Computed values

1. SnCdSSe in P4/mmm, tetragonal: DFT-LDA V/N 22.2 A^3/atom
2. YLa5O9 in Cm, monoclinic, biaxial ε_∥ = -2.4%, (010) plane: MACE-MPA-0 (machine-learned potential) V/N 15.7 A^3/atom
3. GaScN2 in P3m1, trigonal: DFT (PBEsol) V/N 12.8 A^3/atom
4. NiCo2Ru2Si10 in R3m, rhombohedral: DFT (PBEsol) V/N 13.5 A^3/atom
5. SiGe3 in R3m, rhombohedral: PET-OMAD-S (machine-learned potential) V/N 22.0 A^3/atom
6. Zn2AuHf3 in P-3m1, trigonal, under uniaxial strain of +2% in the [0001] direction: PET-MAD-S 1.6 (machine-learned potential) V/N 18.3 A^3/atom
7. lanthanum scandate (LaScO3) in C2/m, monoclinic, biaxial ε_∥ = -1%, (100) plane: r2SCAN meta-GGA V/N 16.1 A^3/atom [experimental value: unstrained LaScO3 (Pnma): volume 13.31 Å³/atom (diffraction)]
8. Mg2STe in P3m1, trigonal: SCAN V/N 27.6 A^3/atom
9. Ba2ZrTiO6 in Pmm2: PET-MAD-S 1.6 (machine-learned potential) V/N 14.0 A^3/atom
10. AlBNSb in Cm, monoclinic, under uniaxial strain of -0.75% in the [010] direction: SevenNet-0 (machine-learned potential) V/N 16.3 A^3/atom
11. Ti2SiO in Cmmm: DFT (PBEsol) V/N 13.5 A^3/atom
12. zirconium carbide (ZrC) in P63mc, hexagonal: DFT (PBEsol) V/N 14.6 A^3/atom [experimental value: ZrC (Fm-3m): volume 12.98 Å³/atom (298 K, diffraction)]
13. Ge2BiSb3Te8 in R3m, rhombohedral, biaxial ε_∥ = -0.5%, (0001) plane: DFT (PBE) V/N 30.9 A^3/atom
14. WVO4 in P21/c, spins alternating (001) planes: DFT (PBE) V/N 10.9 A^3/atom
15. ScSbSe2Te in P2/m, monoclinic: PBE+D3(BJ) V/N 26.7 A^3/atom
16. Ga3AlCu4O8 in P-3m1, trigonal: DFT (PBE) V/N 11.1 A^3/atom
17. GeSi5N8 in Pm, monoclinic: MACE-MPA-0 (machine-learned potential) V/N 10.9 A^3/atom
18. Ga2PAs in P3m1, trigonal: DFT (PBE) V/N 22.6 A^3/atom
19. FeMnSc2O6 in Fm-3m, cubic: DFT (PBE) V/N 10.3 A^3/atom
20. NbTaO5 in P2/m, monoclinic: MS2 V/N 12.5 A^3/atom
21. Li2BiNbO6 in R-3, at 2 GPa: DFT (PBE) V/N 11.4 A^3/atom
22. carbon (C) in R-3m, rhombohedral, biaxial ε_∥ = +1.2%, (0001) plane: rev-vdW-DF2 V/N 9.3 A^3/atom [experimental value: unstrained C (Fd-3m): volume 5.67 Å³/atom (323 K, diffraction)]
23. Tc2Mn2O7 in I41/amd, tetragonal: PBE+U V/N 11.7 A^3/atom
24. Al6Cu2Rh in C2/m, monoclinic, 15 GPa: optB88-vdW V/N 15.1 A^3/atom
25. FeSi-type RuGe: r2SCAN meta-GGA V/N 14.3 A^3/atom
26. Ni2GeSi in Pmm2, orthorhombic, under uniaxial strain of -1% in the [100] direction: r2SCAN meta-GGA V/N 12.2 A^3/atom
27. PdAg5Sn2 in Pmm2: MACE-MPA-0 (machine-learned potential) V/N 18.9 A^3/atom
28. AgRb2PO4 in P21/m, monoclinic, 6 GPa: PET-MAD-S 1.6 (machine-learned potential) V/N 15.0 A^3/atom
29. brookite TiO2 in Pbca, -1.5% uniaxial strain along [010]: GFN1-xTB (tight binding) V/N 9.6 A^3/atom [experimental value: unstrained TiO2 (Pbca): volume 10.72 Å³/atom (diffraction)]
30. Cu2CoAuP2 in Pmn21: DFT (PBE) V/N 14.4 A^3/atom
31. AgZr2 in I4/mmm, tetragonal: DFT (PBE) V/N 21.4 A^3/atom [experimental value: volume 21.08 Å³/atom (diffraction)]
32. Cu6CSe in P-6m2, hexagonal, 12 GPa: PET-OMat-S (machine-learned potential) V/N 11.8 A^3/atom